| crystal | space group | system | functional | calculated band gap [eV] | observed |
|---|---|---|---|---|---|
| ZrTaRu2 | P4/mmm, No. 123 | - | TM | 0.0 | - |
| Mg3Ti2 | R-3m, No. 166 | - | r2SCAN meta-GGA | 0.0 | - |
| AgInBr4 | I-4, No. 82 | at 3 GPa | HSE06 hybrid DFT | 3.2 | - |
| rock-salt CaO | Fm-3m, No. 225 | - | DFT-LDA | 3.5 | band gap 7.09 eV (rock-salt) |
| SnPbSi2O8 | Cmm2, No. 35 | - | DFT (PBEsol) | 0.8 | - |
| ordered GaSb0.625As0.375 | I-4m2, No. 119 | - | B1WC | 0.5 | - |
| In2MnZnF6 | Fm-3m, No. 225 | -1% biaxial strain in the (110) plane | HSE06 hybrid DFT | 3.7 | - |
| MgK2ZnF6 | Fm-3m | - | HSE06 hybrid DFT | 8.2 | - |
| pyrite-type ZnO2 | - | +1% biaxial strain in the (110) plane, other dimensions held | HSE06 hybrid DFT | 4.4 | ZnO2 (Pa-3): band gap 4.6 eV (nanostructure, optical absorption) |
| ZrSeTe | P-3m1, No. 164 | - | HISS | 0.0 | - |
| hexagonal VB2 | - | +1.5% uniaxial strain along [0001] | HSE06 hybrid DFT | 0.0 | unstrained VB2 (P6/mmm): band gap 0 eV (a metal, no gap) |
| WIr2 | Cmcm, No. 63 | on the lattice of WNi2 | DFT-LDA | 0.0 | - |
| Ni2AgGa2 | P-3m1, No. 164 | on the lattice of Pt2AgGa2 | HSE06 hybrid DFT | 0.0 | - |
| PtPdCu6 | P4/mmm, No. 123 | on the lattice of PtNiCu6 | WC | 0.0 | - |
| InGa2BSb3P | Cm, No. 8 | -1% biaxial strain in the (010) plane | r2SCAN meta-GGA | 0.0 | - |
| ScYAl2N4 | P2/m, No. 10 | on the lattice of ScInAl2N4 | r2SCAN meta-GGA | 0.9 | - |
| InB3N4 | P-43m | - | DFT-LDA | 3.4 | - |
| Mg3BN3 | P63/m | at 6 GPa | HSE06 hybrid DFT | 3.4 | - |
| Ti3TeO5 | P31m | - | DD-PBE0 | 2.7 | - |
| ordered Mg0.75Hg0.25S | P-43m, No. 215 | +2% biaxial strain in the (110) plane | DD-r2SCANH+SOC | 3.5 | - |
| Na2LiGaF6 | Fm-3m | - | DFT-LDA | 5.8 | - |
| LuSbI6 | C2 | +1% biaxial strain in the (001) plane | RS-DDH | 3.5 | - |
| zinc-blende BeS | F-43m | -1% biaxial strain in the (110) plane | QSGW | 4.9 | unstrained BeS (F-43m): band gap 5.5 eV |
| SrTiPt2In | I-4m2, No. 119 | - | vdW-DF3-opt1 | 0.0 | - |
| Sr2ScNbO6 | Fm-3m, No. 225 | on the lattice of Ba2ScNbO6 | HSE06 hybrid DFT | 4.2 | - |
| Co2NiSi3P6 | C2, No. 5 | -1.2% biaxial strain in the (010) plane | DFT (PBEsol) | 0.0 | - |
| calcite CaCO3 | R-3c, No. 167 | +2.25% biaxial strain in the (10-10) plane | HSE06 hybrid DFT | 7.0 | - |
| B2 VRu | Pm-3m | - | BLYP | 0.0 | band gap 0 eV (CsCl type, a metal, no gap) |
| TiSn3S6Te2 | P3m1, No. 156 | -4.5% uniaxial strain along [11-20] | rVV10 | 0.0 | - |
| Al5PBi2Sb2 | R3m, No. 160 | +1.6% biaxial strain in the (0001) plane | HISS | 0.7 | - |
| CdI2-type SiS2 | - | - | vdW-DF3-opt2 | 1.3 | - |
| 2H-MoTe2 | P63/mmc, No. 194 | -1% biaxial strain in the (0001) plane | DD-r2SCANH | 1.2 | unstrained MoTe2 (2H, P63/mmc): band gap 0.88 eV (300 K, infrared measurement at ambient conditions) |